DFT results

| Compound | Symmetry | Case | Functional | Remark | Result | experiment |
|---|---|---|---|---|---|---|
| Cu₇Pt₅ | Cmmm, #65 | - | r2SCAN+rVV10 | doubtful: it includes the strain energy of another functional's geometry | formation energy per atom -0.1 eV atom⁻¹ | - |
| N₃WY | Pmc2₁, #26 | (010) face, 5.9 Å slab | GGA-PBEsol | - | VBM depth below vacuum 5.3 eV | - |
| orthorhombic FeSi₂ | - | Ti_Fe center (site 2 of 2), substituted fraction x = 1/8 | MACE-MPA-0+D3(BJ) (machine-learned potential) | - | substitutional energy 1.4 eV | - |
| CoGe₂Hf₂ | Cmmm, #65 | Fe_Co center, substituted fraction x = 1/6 | r2SCAN meta-GGA | - | cell parameter a 9.148 Å; cell parameter along the b axis 9.149 Å; lattice parameter c 3.979 Å; average distance from the dopant site to its 4 nearest neighbors 2.520 Å; per-atom volume change ΔV/V0 2.361 % | - |
| AgPd₄ | Immm, #71 | (001) face, 13.8 Å slab | N12 | - | average DOS within approximately ±0.2 eV of the Fermi level 1.815 states/eV per atom | - |
| ordered Ge₀.₈Si₀.₂ | I4₁/amd, #141 | (101) face, H-capped slab of thickness 11.8 Å | HSE06 hybrid DFT | - | calculated bandgap 1.5 eV | bulk Ge0.8Si0.2 (diamond, random alloy, Fd-3m): band gap = 0.85 eV (300 K) |
| ScRuAl5 | P4/mmm | - | PBEsol+DMFT | - | largest long-lived d-shell local moment in the paramagnetic state 0.053 Bohr magnetons; maximum short-time (τ = 0) d-shell moment 1.349 Bohr magnetons | - |
| Ba₃MgO | Pm-3m, #221 | Li_Mg center, substituted fraction x = 1/8 | DFT-LDA | doubtful: it includes the strain energy of another functional's geometry | substitutional energy 0.3 eV | - |